DFT results

According to GGA-PBE, ordered Sr0.5Ca0.5TiO3 in P4/mmm has a volume of 12.0 Å³ per atom.
At the PET-MAD-S 1.6 (machine-learned potential) level, Pb3Si5Ge8 in Pmm2 (remark: without LO-TO splitting) shows a highest zone-center phonon frequency of 379 cm⁻¹.
At the Stillinger-Weber (force field) level, Zn3SSeTe in Imm2 shows a volume of 23.8 Å³ per atom.
According to LDA, WSSe in P-6m2 (+2% biaxial strain in the (0001) plane, other dimensions held) has a hole mass (harmonic mean over directions) of 0.656 m_e.
At the GFN1-xTB (tight binding) level, a sheet of WMoS4 (-2% uniaxial strain in its plane, at right angles to a shortest lattice vector) shows a mean electron effective mass of 0.53 electron masses.
According to PBE+D3(BJ)-ATM, zinc-blende GaN (+2.4% biaxial strain in the (001) plane) has a volume of 11.8 Å³ per atom. In the lab, unstrained GaN (P63mc) shows a volume of 11.52 Å³/atom (diffraction).
According to PET-OMat-S+D3(BJ) (machine-learned potential), Mg3SSeTe in P3m1 has a shear modulus (Hill average) of 12.83 GPa, a Young's modulus (Hill average) of 35.22 GPa, an elastic constant C11 of 65.35 GPa, an elastic constant C12 of 39.00 GPa, an elastic constant C13 of 35.14 GPa and an elastic constant C33 of 65.58 GPa.
According to PBE+D4, ordered Mg0.25Zn0.75O in I-42m (remark: doubtful: it includes the strain energy of another functional's geometry) has a formation energy of -1.77 eV per atom.
At the HSE level, Na2Sr6BiSbO12 in R-3 shows a calculated band gap of 3.46 eV.
At the GGA-PBEsol level, bcc W shows a density of states within about 0.2 eV of the Fermi level of 0.450 states/eV per atom, a mean Fermi velocity of 8.220 10⁵ m/s, a shear modulus (Hill average) of 157.2 GPa, a Young's modulus (Hill average) of 406.5 GPa, an elastic constant C11 of 547.4 GPa and an elastic constant C12 of 216.8 GPa. Experimentally, W (Im-3m) has a shear modulus of 150 GPa (soft), a Young's modulus of 405 GPa (wire), a C11 of 523.3 GPa (single crystal, 300 K, adiabatic) and a C12 of 198 GPa (cubic, single crystal, 293 K).
According to LDA, rock-salt InN in Fm-3m (-2.25% biaxial strain in the (001) plane) has a volume of 12.0 Å³ per atom. Experiment gives unstrained InN (P63mc) a volume of 15.39 Å³/atom (diffraction).
At the GGA-PBEsol level, MoZrCN in P4/mmm shows a density of 8.016 g/cm³, a mean distance to the nearest neighbour of 2.205 Å, a lattice constant a of 3.118 Å, a lattice constant c of 4.542 Å and a mean distance from the Mo site to its 6 nearest neighbours of 2.227 Å.
According to GGA-PBEsol, an isolated sheet of Bi3SbTe6 (-3% biaxial strain in its plane) has an ionization potential of 4.93 eV.
According to GW (G0W0 from LDA), InGaP2 in P3m1 (+1.6% biaxial strain in the (0001) plane) has a calculated band gap of 0.86 eV. As measured, InGaP2 (phase not stated) has a band gap of 1.83 eV (p-type).
At the LDA level, PbSrZr2O6 in Amm2 shows a hole mass (harmonic mean over directions) of 1.496 m_e and an energy relative to the Cmmm structure of 15.43 meV/atom.
At the PET-OMat-S (machine-learned potential) level, ordered CdSe0.5Te0.5 in P4/mmm shows a volume of 26.4 Å³ per atom.